Calculated properties

According to DFT (r2SCAN), Al2Ru2CaB (P4/mmm) has a r2SCAN electron-phonon resistivity at 300 K in the lowest-resistivity direction of 19.42 μΩ-cm, a ratio of the largest to the smallest principal resistivity calculated with r2SCAN of 1.02, a r2SCAN electron-phonon resistivity at 77 K in the Ziman approximation of 2.40 μΩ-cm, a phonon-limited TCR at 300 K of 0.39 % per K, an electron transport lifetime τ_tr at 300 K (Drude model, r2SCAN) of 15.0 fs and a ħω_p (r²SCAN) of 4.08 eV.
At the DFT (r2SCAN) level, InPd2Li (I4/mmm) shows a r2SCAN electron-phonon resistivity at 300 K in the lowest-resistivity direction of 2.98 μΩ-cm, a ratio of the largest to the smallest principal resistivity calculated with r2SCAN of 2.1, a r2SCAN electron-phonon resistivity at 77 K in the Ziman approximation of 0.82 μΩ-cm, a temperature coefficient of resistivity (TCR) due to electron-phonon scattering at 300 K, calculated with r2SCAN of 0.361 % per K, an electron transport lifetime τ_tr at 300 K (Drude model, r2SCAN) of 23.0 fs and a ħω_p (r²SCAN) of 6.82 eV.
At the DFT (r2SCAN) level, HgHf2 (I4/mmm) shows a r2SCAN electron-phonon resistivity at 300 K in the lowest-resistivity direction of 44.31 μΩ-cm, a ratio of the largest to the smallest principal resistivity calculated with r2SCAN of 1.69, a r2SCAN electron-phonon resistivity at 77 K in the Ziman approximation of 11.11 μΩ-cm, a temperature coefficient of resistivity (TCR) due to electron-phonon scattering at 300 K, calculated with r2SCAN of 0.342 % per K, an electron transport lifetime τ_tr at 300 K (Drude model, r2SCAN) of 5.9 fs and a ħω_p (r²SCAN) of 4.03 eV.
According to DFT (r2SCAN), InRuY2 (P4/mmm) has a r2SCAN electron-phonon resistivity at 300 K in the lowest-resistivity direction of 12.82 μΩ-cm.
According to DFT (r2SCAN), RuCaH3 (Pm-3m) has a r2SCAN electron-phonon resistivity at 300 K in the lowest-resistivity direction of 2.14 μΩ-cm, a ratio of the largest to the smallest principal resistivity calculated with r2SCAN of 1, a Ziman resistivity ρ_e-ph at T = 77 K of 0.25 μΩ-cm, a temperature coefficient of resistivity (TCR) due to electron-phonon scattering at 300 K, calculated with r2SCAN of 0.51 % per K, an electron transport lifetime τ_tr at 300 K (Drude model, r2SCAN) of 85.8 fs and a ħω_p (r²SCAN) of 5.16 eV.
At the DFT (r2SCAN) level, Cu6Ca2NaGe6 (I4/mmm) shows a r2SCAN electron-phonon resistivity at 300 K in the lowest-resistivity direction of 10.65 μΩ-cm, a ratio of the largest to the smallest principal resistivity calculated with r2SCAN of 1.45, a r2SCAN electron-phonon resistivity at 77 K in the Ziman approximation of 2.37 μΩ-cm, a temperature coefficient of resistivity (TCR) due to electron-phonon scattering at 300 K, calculated with r2SCAN of 0.356 % per K, an electron transport lifetime τ_tr at 300 K (Drude model, r2SCAN) of 10.8 fs and a ħω_p (r²SCAN) of 5.80 eV.
At the DFT (r2SCAN) level, VTiB2P (P3m1) shows a r2SCAN electron-phonon resistivity at 300 K in the lowest-resistivity direction of 25.78 μΩ-cm, a ratio of the largest to the smallest principal resistivity calculated with r2SCAN of 1.11, a r2SCAN electron-phonon resistivity at 77 K in the Ziman approximation of 1.37 μΩ-cm, a phonon-limited TCR at 300 K of 0.49 % per K, an electron transport lifetime τ_tr at 300 K (Drude model, r2SCAN) of 54.1 fs and a ħω_p (r²SCAN) of 1.84 eV.
According to DFT (r2SCAN), SnTi2B2 (P-6m2) has a r2SCAN electron-phonon resistivity at 300 K in the lowest-resistivity direction of 9.05 μΩ-cm, a ratio of the largest to the smallest principal resistivity calculated with r2SCAN of 1.42, a r2SCAN electron-phonon resistivity at 77 K in the Ziman approximation of 0.82 μΩ-cm, a temperature coefficient of resistivity (TCR) due to electron-phonon scattering at 300 K, calculated with r2SCAN of 0.437 % per K, an electron transport lifetime τ_tr at 300 K (Drude model, r2SCAN) of 24.4 fs and a ħω_p (r²SCAN) of 4.47 eV.
According to DFT (r2SCAN), Y2AgCd (P4/mmm) has a r2SCAN electron-phonon resistivity at 300 K in the lowest-resistivity direction of 33.25 μΩ-cm.
According to DFT (r2SCAN), In2Ti4CN (P-3m1) has a r2SCAN electron-phonon resistivity at 300 K in the lowest-resistivity direction of 20.35 μΩ-cm, a ratio of the largest to the smallest principal resistivity calculated with r2SCAN of 2.5, a r2SCAN electron-phonon resistivity at 77 K in the Ziman approximation of 2.16 μΩ-cm, a temperature coefficient of resistivity (TCR) due to electron-phonon scattering at 300 K, calculated with r2SCAN of 0.423 % per K, an electron transport lifetime τ_tr at 300 K (Drude model, r2SCAN) of 20.0 fs and a ħω_p (r²SCAN) of 3.10 eV.
According to DFT (r2SCAN), Rh2LaB2C (I4/mmm) has a r2SCAN electron-phonon resistivity at 300 K in the lowest-resistivity direction of 13.45 μΩ-cm, a ratio of the largest to the smallest principal resistivity calculated with r2SCAN of 1.72, a r2SCAN electron-phonon resistivity at 77 K in the Ziman approximation of 2.16 μΩ-cm, a temperature coefficient of resistivity (TCR) due to electron-phonon scattering at 300 K, calculated with r2SCAN of 0.403 % per K, an electron transport lifetime τ_tr at 300 K (Drude model, r2SCAN) of 15.8 fs and a ħω_p (r²SCAN) of 4.45 eV.
According to DFT (r2SCAN), TaB (Cmcm) has a r2SCAN electron-phonon resistivity at 300 K in the lowest-resistivity direction of 7.88 μΩ-cm, a ratio of the largest to the smallest principal resistivity calculated with r2SCAN of 1.5, a r2SCAN electron-phonon resistivity at 77 K in the Ziman approximation of 0.90 μΩ-cm, a phonon-limited TCR at 300 K of 0.44 % per K, an electron transport lifetime τ_tr at 300 K (Drude model, r2SCAN) of 20.5 fs and a ħω_p (r²SCAN) of 5.14 eV.
At the DFT (r2SCAN) level, In2Ni3S2 (R-3m) shows a r2SCAN electron-phonon resistivity at 300 K in the lowest-resistivity direction of 20.58 μΩ-cm, a ratio of the largest to the smallest principal resistivity calculated with r2SCAN of 2.27, a r2SCAN electron-phonon resistivity at 77 K in the Ziman approximation of 3.79 μΩ-cm, a temperature coefficient of resistivity (TCR) due to electron-phonon scattering at 300 K, calculated with r2SCAN of 0.38 % per K, an electron transport lifetime τ_tr at 300 K (Drude model, r2SCAN) of 18.3 fs and a ħω_p (r²SCAN) of 3.25 eV.
At the DFT (r2SCAN) level, LaGaAl (P-6m2) shows a r2SCAN electron-phonon resistivity at 300 K in the lowest-resistivity direction of 35.95 μΩ-cm, a ratio of the largest to the smallest principal resistivity calculated with r2SCAN of 1.81, a r2SCAN electron-phonon resistivity at 77 K in the Ziman approximation of 7.72 μΩ-cm, a temperature coefficient of resistivity (TCR) due to electron-phonon scattering at 300 K, calculated with r2SCAN of 0.35 % per K, an electron transport lifetime τ_tr at 300 K (Drude model, r2SCAN) of 8.1 fs and a ħω_p (r²SCAN) of 3.78 eV.
According to DFT (r2SCAN), C49 HfSi2 has a r2SCAN electron-phonon resistivity at 300 K in the lowest-resistivity direction of 12.09 μΩ-cm, a ratio of the largest to the smallest principal resistivity calculated with r2SCAN of 3.06, a r2SCAN electron-phonon resistivity at 77 K in the Ziman approximation of 1.77 μΩ-cm, a temperature coefficient of resistivity (TCR) due to electron-phonon scattering at 300 K, calculated with r2SCAN of 0.402 % per K, an electron transport lifetime τ_tr at 300 K (Drude model, r2SCAN) of 18.5 fs and a ħω_p (r²SCAN) of 3.97 eV. In experiments on it, the plasma energy is 1.5 eV (Drude parameters from optical data collated by Nava et al.).
According to DFT (r2SCAN), Sn2NiLi2 (I41/amd) has a r2SCAN electron-phonon resistivity at 300 K in the lowest-resistivity direction of 11.25 μΩ-cm, a ratio of the largest to the smallest principal resistivity calculated with r2SCAN of 1.55, a r2SCAN electron-phonon resistivity at 77 K in the Ziman approximation of 2.12 μΩ-cm, a temperature coefficient of resistivity (TCR) due to electron-phonon scattering at 300 K, calculated with r2SCAN of 0.366 % per K, an electron transport lifetime τ_tr at 300 K (Drude model, r2SCAN) of 12.8 fs and a ħω_p (r²SCAN) of 5.48 eV.